Calculated properties

ordered Ge0.25Si0.75 [R3m], biaxial ε∥ = +1%, (0001) plane; DFT-PBEsol (remark: without LO-TO splitting); highest-frequency Γ mode without LO–TO splitting 480 cm⁻¹; vs experimental value: Ge0.25Si0.75 (diamond-type random alloy, Fd-3m): highest zone-centre phonon = 502 cm⁻¹ (film, 300 K, Raman scattering)
NiPdGeSi [P21/m], biaxial ε∥ = +1.5%, (001) plane; vdW-DF-cx; N(E) within ~0.2 eV of EF 0.349 states/eV per atom
Mo3VN4 [P2/m], constrained to the NbMo3N4 lattice; DFT-r2SCAN; N(E) within ~0.2 eV of EF 0.554 states/eV per atom
TiSnBa2O6 [Amm2]; DFT-PBE; heat of formation -2.7 eV atom⁻¹
scandium orthoaluminate [I4/mcm]; SevenNet-0 (machine-learned potential); heat of formation -3.1 eV atom⁻¹
Au6K4S5 [P31m]; PET-OMat-S (machine-learned potential); bulk modulus B0 8 GPa
C2Si3 [Cm]; DFT-PBE; N(E) within ~0.2 eV of EF 0.114 states/eV per atom
SnSc3C [Pm-3m]; DFT-PBEsol; D_calc 4.890 g cm⁻³; average distance from each atom to its closest neighbor 2.428 Å; unit-cell parameter a 4.484 Å; mean bond length between the Sn site and its 12 nearest neighbours 3.171 Å; vs experimental value: a = 4.516 Å (cubic antiperovskite)